Computed values

DFT (r2SCAN) predicts that indium gallium arsenide (InGa₂As₃) [P3m1, trigonal] has a cell volume per atom of 24.7 Å3/atom.

DFT-PBEsol gives MnFePd6 [P4/mmm] (on the lattice of MnFeNi6) a density of states within about 0.2 eV of the Fermi energy of 0.713 states/eV per atom, a near-E_F spin polarization of -5.51 % and a largest on-site spin moment of 3.202 μB.

PBE+D3(BJ) predicts that Sb6SeTe8 [Cm] (+2.4% shear strain between [010] and [001]) has an average nearest-neighbor distance ⟨d_NN⟩ of 2.978 Å, a d_min(Se–first shell) of 2.798 Å and a first-shell Se bond distance (max.) of 2.856 Å.

PET-OMAD-S (machine-learned potential) gives zirconium tin oxide (Zr₅Sn₃O) [P6₃/mcm, hexagonal] (shear strain of +6.75% between the [0001] and [11̄00] directions) an energy relative to the unstrained structure of 16.24 meV atom⁻¹ and a shear stress σ_s of 4.264 GPa.

SevenNet-l3i5 (machine-learned potential) predicts that strontium bismuth tantalum oxide (Sr₂BiTaO₆) [R3̄, rhombohedral] has an E_form of -2.55 eV/atom.

DFT-PBEsol predicts that scandium indium aluminum nitride (ScInAlN₃) [P3m1, trigonal] (biaxial ε_∥ = +1%, (0001) plane) has a static k value of 36.4.

EAM (force field) gives Fe₅Co₄Pd intermetallic [P4/m, tetragonal] (uniaxial [110] strain of -2.4%) an energy relative to the unstrained structure of 2.244 meV atom⁻¹ and a σ_uniaxial (tensile > 0) of -2.543 GPa.

DFT (r2SCAN) gives TaSbO5 [I4mm] a cell volume per atom of 18.4 Å3/atom.

r²SCAN+rVV10 gives Sn₂S₂SeTe [P3m1, trigonal] a density of states within about 0.4 eV of the Fermi energy of 0.449 states/eV per atom.

HSE06@PBE gives In2GaAlO6 [Cm] a calculated smallest direct gap of 2.966 eV.

vdW-DF-C09 predicts that β-molybdenum monoboride has a cell volume per atom of 10.3 Å3/atom. Measurements on MoB (I41/amd) find a volume of 10.23 Å³/atom (diffraction).

DFT-PBE gives Co₂NiAl intermetallic [P6̄m2, hexagonal] a volumetric mass density of 7.252 g/cm³, an average nearest-neighbor distance ⟨d_NN⟩ of 2.478 Å, a length of lattice vector a of 2.605 Å, a lattice constant c of 7.934 Å and a mean Ni-site bond distance (CN = 12) of 2.536 Å.

DFT (r2SCAN) predicts that an ultrathin sheet of H₂FeO₂ (biaxial in-plane strain ε = -1%) has a thickness excluding van der Waals radii of 4.004 Å, a d_min(Fe–first shell) of 2.119 Å and a first-shell Fe bond distance (max.) of 2.119 Å.

GFN1-xTB (tight binding) gives ZrSi₆C₇ [I4̄m2, tetragonal] (remark: doubtful) an electron band mass of 1.12 m₀.

DFT-PBEsol predicts that Mg3In2O5F2 [I4/mmm] has a calculated band gap of 0.18 eV.

DFT-PBEsol gives Nb2CN [P-3m1] a length of lattice vector a of 3.013 Å, a lattice constant c of 5.428 Å, a volumetric mass density of 8.241 g/cm³, an average nearest-neighbor distance ⟨d_NN⟩ of 2.199 Å, a d_min(N–first shell) of 2.222 Å and a first-shell N bond distance (max.) of 2.222 Å.